Calculated properties

At the DFT-PBE level, Ir2CoAl3 (space group C2/m) (remark: doubtful: it includes the strain energy of another functional's geometry) shows a heat of formation of -0.85 eV atom⁻¹.
At the PBE+rVV10L level, a sheet of In6TeSSe4 (+3.2% uniaxial strain in its plane, at right angles to a shortest lattice vector, other dimensions held) shows a calculated bandgap energy of 1.20 eV.
At the PET-MAD-S 1.6+D3(BJ) (machine-learned potential) level, AsSbSe2Te (space group R3m) shows a volume per atom of 26.5 Å³ per atom.
At the DFT-PBE level, K2ClBr (space group P4/mmm) (external pressure of 4.5 GPa) shows an electron effective mass m* of 0.39 m_e.
According to WC, Ni2In-type Cu2In has a mean density of states in a window of roughly ±0.2 eV centred on E_F of 0.183 states/eV per atom.
At the DFT-r2SCAN level, HfTi3Si4 (space group Pm) shows a d_min(Ti–first shell) of 2.563 Å and a maximum distance from Ti to its first-shell neighbors of 2.826 Å.
According to DFT-PBEsol, TiMoN2 (space group P-3m1) (at the lattice parameters of ZrMoN2) has a Fermi-surface average of v_F of 3.370 10⁵ m/s.
According to SCC-DFTB (tight binding), open-framework elemental silicon (Si24) has a volume per atom of 22.0 Å³ per atom. As measured, Si (Fd-3m) has a volume of 20.02 Å³/atom (diffraction).
According to MACE-MPA-0 (machine-learned potential), InAlO3 (space group R3m) (-0.75% biaxial strain in the (10-10) plane) has a volume per atom of 11.1 Å³ per atom.
At the DFT (LDA) level, Ruddlesden-Popper Ba2SnO4 (space group I4/mmm) (-1.5% biaxial strain in the (110) plane) shows a calculated bandgap energy of 2.84 eV.
At the HSE06@PBE level, β-trisilicon tetranitride shows a calculated bandgap energy of 5.79 eV. In experiments on Si3N4 (amorphous), the band gap is 5.0 eV (stoichiometric).
According to vdW-DF-C09, CdMnSSe (space group P3m1) (AFM, alternating (0001) planes) has a total magnetic moment per atom of 0.00 μB per atom.
According to DFT-PBE, In3Al2N2Sb3 (space group Imm2) has a mean density of states in a window of roughly ±0.2 eV centred on E_F of 0.165 states/eV per atom.
According to PBE+D3, lithium aluminum ditelluride (space group Amm2) (remark: doubtful) has a mean density of states in a window of roughly ±0.2 eV centred on E_F of 0.334 states/eV per atom.
At the DFT-PBEsol level, L10 NiCu (+4.5% (100) biaxial strain) (remark: doubtful) shows a mean density of states in a window of roughly ±0.2 eV centred on E_F of 1.212 states/eV per atom.
At the PBE+U level, LiZnVF6 (space group P42nm) shows a largest atomic spin magnetic moment of 1.900 Bohr magnetons.
According to HSEsol, NaLiCu2Se2 (space group Immm) has a calculated smallest direct gap of 1.848 eV.
According to vdW-DF-cx, HfW3C2 (space group P63/mmc) (-2% (0001) biaxial strain) has a volume per atom of 13.0 Å³ per atom.
At the HSE06@PBE level, Sn3GeO8 (space group C2/m) (+2% biaxial strain in the (001) plane) shows a calculated smallest direct gap of 2.429 eV.
According to rSCAN, a sheet of ScFeCl6 (+2% biaxial strain in its plane) has a total magnetic moment per atom of 0.62 μB per atom.
At the GW (G0W0 from PBE) level, KNbO2S (space group P4mm) (+3% biaxial strain in the (001) plane) shows a calculated smallest direct gap of 3.406 eV.
According to PBE+D3(BJ), LuTlPI (space group R3m) (-2.4% biaxial strain in the (0001) plane) has a strain energy E_s of 8.969 meV/atom and an average of the two in-plane principal stresses (tension taken as positive) of -2.051 GPa.
According to MACE-MPA-0 (machine-learned potential), PtNi7Si8 (space group Cm) (uniaxial [010] strain of +3%) has a strain energy E_s of 1.981 meV/atom and a uniaxial stress (+ tensile, − compressive) of 1.713 GPa.
According to DFT-PBE, SnSi2 (space group Fm-3m) has a volume per atom of 23.5 Å³ per atom.
At the DFT-PBE level, a 2D slab of RuPO3 shows a work function of 5.21 eV.
At the AM05 level, TiPN3 (space group Amm2) shows a bulk elastic modulus of 183 GPa.
At the SevenNet-0 (machine-learned potential) level, TiZrO4 (space group Cmmm) shows a heat of formation of -3.16 eV atom⁻¹. In the lab, TiZrO4 (alloy, Pbcn) shows a formation enthalpy of -2024 kJ/mol (298 K, oxide-melt solution calorimetry).
According to DFT (LDA), TiNbN2 (space group C2/m) (uniaxial [100] strain of -0.8%) has a mean density of states in a window of roughly ±0.4 eV centred on E_F of 0.419 states/eV per atom, a strain energy E_s of 0.856 meV/atom and a uniaxial stress (+ tensile, − compressive) of -3.333 GPa.
At the PBE+U level, CaMnCO5 (space group Cm) shows a largest atomic spin magnetic moment of 3.600 Bohr magnetons.
At the PET-OMAD-S+D3(BJ) (machine-learned potential) level, Y2ScInN4 (space group I4/mmm) (+2% (110) biaxial strain) shows a volume per atom of 13.2 Å³ per atom.
At the PET-OMat-S (machine-learned potential) level, MgCdCo2O4 (space group R3m) shows a volume per atom of 13.4 Å³ per atom.
According to DFT-PBEsol, Sr2MnVO6 (space group P4/mmm) (at the lattice parameters of Ca2MnVO6) has a total magnetic moment per atom of 0.28 μB per atom.